1. Rh2Si2Th (space group I4/mmm, tetragonal): DFT (PBEsol) formation energy -1.14 eV/atom
2. MoTa2W (space group Fm-3m, cubic): r2SCAN meta-GGA resistivity at 300 K of a square wire 8 nm wide in r2SCAN 15.5 μΩ cm
3. Mg2Os(CN)6 (space group P-31m): r²SCAN, of the electrons alone, at long wavelengths birefringence 0.175, refractive index 1.838
4. Br2Cl2GaI (space group P2/c, monoclinic): rev-vdW-DF2 density 3.51 g/cm³, energy above competing phases 64 meV/atom
5. calcium dichloride (space group Pca2_1, orthorhombic): r2SCAN meta-GGA volume 25.2 Å³/atom [measured: CaCl2 (Pnnm): volume 28.09 Å³/atom (diffraction)]
6. γ-germanium(II) selenide (space group P6_3mc, hexagonal): rev-vdW-DF2 formation energy -0.25 eV/atom [measured: GeSe (Pnma): formation enthalpy -50.3 kJ/mol (298.15 K, fluorine combustion calorimetry)]
7. Br2CsH (space group I4/mcm, tetragonal): G0W0 with spin-orbit coupling theoretical band gap 7.19 eV
8. AsKSe2 (space group Ama2, orthorhombic): r2SCAN meta-GGA density 3.23 g/cm³, energy above competing phases 24 meV/atom, cohesive energy 2.90 eV/atom